Computed values

YNi4Sn in Cmmm
functional: PBEsol
atomic volume: 14.8 Å3/atom

Be2HgZn3Te6 in P3m1
functional: MACE-MPA-0 (machine-learned potential)
elastic constant C44: 17.71 GPa
Voigt-Reuss-Hill Poisson ratio ν_VRH: 0.315
polycrystalline longitudinal elastic wave velocity vl: 3.715 km s⁻¹
polycrystalline shear wave velocity: 1.931 km s⁻¹
Debye temperature from elastic constants: 210.6 K

CsAgPbF6 in P312
functional: r2SCAN+rVV10
E_f: -2.17 eV per atom

ZrSnSe4 in C2/m
functional: rVV10
E_f: -0.76 eV per atom

PtPbF6 in R-3
functional: RPA@r2SCAN
E_f: -1.79 eV per atom

ordered Sb2Te0.75S2.25 in Pm
functional: r2SCAN+D3(BJ)
average electron effective mass: 0.43 m0

ordered Ge0.125Si0.875C in F-43m
functional: PET-OMAD-S (machine-learned potential)
frequency of the lowest Γ-point optical mode (negative values denote imaginary frequencies): 200.1 1/cm
orientation-averaged phonon thermal conductivity at room temperature: 204.3 W m⁻¹ K⁻¹
average lattice thermal conductivity of the isotopically pure crystal at room temperature: 270.2 W m⁻¹ K⁻¹

2H delafossite silver aluminate, +0.75% biaxial strain in the (11-20) plane
functional: r2SCAN+D3(BJ)
remark: without LO-TO splitting
highest phonon wavenumber at q = 0 (without LO–TO splitting): 806 1/cm
measured: unstrained AgAlO2 (3-layer polytype, R-3m): highest zone-centre phonon = 711 cm⁻¹ (powder, Raman)